DFT results

* RhPt2Te6 (space group C2/m): vdW-DF-C09 volume per atom 24.8 Å3/atom
* HfSnS2Se2 (space group P3m1), -4.5% biaxial strain in the (0001) plane: PBE+D3(BJ) volume per atom 22.1 Å3/atom
* Heusler LiAg2Sn (space group Fm-3m): RPBE volume per atom 19.1 Å3/atom [experiment: volume 17.90 Å³/atom (293 K, diffraction)]
* trigonal Se (space group P3121), +3% biaxial strain in the (0001) plane: r2SCAN+D3(BJ) volume per atom 28.4 Å3/atom [experiment: unstrained Se (P3221): volume 27.10 Å³/atom (diffraction)]
* Ba2HgO3 (space group C2/c): DFT-PBE volume per atom 20.1 Å3/atom
* ZrVMo2 (space group P2/m): SevenNet-l3i5 (machine-learned potential) volume per atom 16.7 Å3/atom
* Au8Sb3As (space group P4mm): DFT-PBEsol volume per atom 19.7 Å3/atom
* GeSb2S4 (space group R3m): r2SCAN+rVV10 volume per atom 23.3 Å3/atom